Computed values

Crystal	Space group	Functional	Volume per atom [Å³ per atom]	measured
chromium ruthenium phosphide CrRuP4	P2/m	r2SCAN+rVV10	14.7	-
indium iridium fluoride InIrF6	R-3	r²SCAN	13.3	-
lanthanum cobalt oxide LaCoO3	P-1	r2SCAN+U	11.4	LaCoO3 (Pm-3m): volume = 11.15 Å³/atom (diffraction)
calcium cadmium phosphide CaCd2P2	P-3m1	r2SCAN+rVV10	22.1	volume = 22.28 Å³/atom (diffraction)